First-principles data

1. rock-salt InSe(001) surface, 17.4-Å-thick slab: vdW-DF-cx work function φ 4.4 eV; vs experimental value: InSe (R3m): work function 4.5 eV ((001) face, XPS secondary-electron cutoff)
2. Zr2Ti2CrN5(110) surface (space group I4mm), 8.7-Å-thick slab: r2SCAN meta-GGA (remark: not the ground state) work function φ 2.5 eV
3. AgCuNiSn(010) surface (space group Ama2), 4.5-Å-thick slab: r2SCAN meta-GGA work function φ 4.5 eV
4. RhCoPt2 (space group R-3m), (11-20) surface, 5.4 Å film: HSE06 hybrid DFT (remark: doubtful) work function φ 4.8 eV
5. Au5In2 (space group C2/c), (110) surface, 9.6 Å film: DFT (PBEsol) (remark: doubtful: the cells may differ in a second way, such as a distortion that only some of them made, so their differences needn't come from the stated change) work function φ 4.7 eV
6. Ag5Sn, (010) thin film, around 9 Å thick, {110} surface in the parent cubic setting, substitutional In on the outermost Ag sites: HSE06 hybrid DFT work function φ 3.8 eV
7. Sc3NiZn2(100) surface (space group Cmmm), 11.6-Å-thick slab: HSE06 hybrid DFT work function φ 3.6 eV
8. ZrRhGe(010) surface (space group Pnma), 8.0-Å-thick slab: vdW-DF2 work function φ 4.1 eV